First-principles data

With PBEsol, we obtain for α-cesium tin triiodide a cell volume per atom of 47 Å3/atom. As measured, CsSnI3 (Pnma) has a volume of 43.59 Å³/atom (300 K, diffraction).

With Tersoff (force field), we obtain for rhombohedral Ge3Si7 in R3m, rhombohedral (biaxial ε_∥ = -0.8%, (010) plane) a ΔE vs. the undeformed cell of 1.609 meV atom⁻¹ and an average in-plane normal stress (+ tensile, − compressive) of -1.573 GPa.